revPBE+D3 predicts that A15 Ti3Au has a μ_spin(Ti) of 0.00 μB.
RPBE predicts that HfB2O5 (space group P21/c, no. 14) has a shear modulus (isotropic average) of 125 GPa, an isotropic Young's modulus of 312 GPa, a Poisson's ratio of a randomly oriented polycrystal of 0.246, a single-crystal elastic constant C11 of 363 GPa, a single-crystal elastic constant C12 of 121 GPa and a single-crystal elastic constant C13 of 88.3 GPa.
HISS gives kesterite CZGS (space group I-4, no. 82) (based on the r2SCAN crystal structure) a calculated bandgap energy of 2.45 eV. Measurements on it find a band gap of 2.25 eV (single crystal, spectroscopic ellipsometry at room temperature).
PET-OMATPES (a learned potential that was trained on r2SCAN), at its own relaxed structure and not DFT's gives Heusler Ni2TiGa (space group Fm-3m, no. 225) a cell volume per atom of 12.4 Å³/atom. In experiments on it, the volume is 12.71 Å³/atom (diffraction).
r2SCAN+D3 predicts that Li3Al2 (space group R-3m) has a cell volume per atom of 15.7 Å³/atom.
vdW-DF3-opt2 gives BaSn5 (space group P6/mmm) a longitudinal sound speed cl of 3.02 km/s, a speed of sound (shear) of 1.58 km/s and a Debye temperature of 166 K. Measurements on it find a Debye temperature of 182 K (roughly, from the low-temperature heat capacity, on a single crystal).
optB86b-vdW gives KCN (space group Pmmn) a formation enthalpy of -0.36 eV atom⁻¹. When KCN (Fm-3m) is measured, the formation enthalpy is -113 kJ/mol, or -0.39 eV/atom (298 K).
HSEsol gives witherite (BaCO3) (space group Pnma) a calculated direct band gap of 6.24 eV.
HSE06+D3 gives caesium chromate (Cs2CrO4) (space group Pnma, no. 62) a cell volume per atom of 20.6 Å³/atom. Measurements on it find a volume of 20.71 Å³/atom (diffraction).
r2SCAN+D3 gives antimony sulfide bromide (SbSBr) (space group Pnma, no. 62) a cell volume per atom of 26.9 Å³/atom. As measured, it has a volume of 26.75 Å³/atom (diffraction).
SCAN gives orthorhombic BeSiN2 (space group Pna21) a shear modulus (isotropic average) of 190 GPa, an isotropic Young's modulus of 450 GPa, a Poisson's ratio of a randomly oriented polycrystal of 0.184, a single-crystal elastic constant C11 of 532 GPa, a single-crystal elastic constant C12 of 124 GPa and a single-crystal elastic constant C13 of 78.5 GPa.
vdW-DF2 gives hexagonal phosphorus(V) oxide (space group R3c, no. 161) a formation enthalpy of -1.89 eV atom⁻¹. As measured, it has a formation enthalpy of -360 kcal/mol for P2O5 (M form, 291 K, from white P, combustion calorimetry).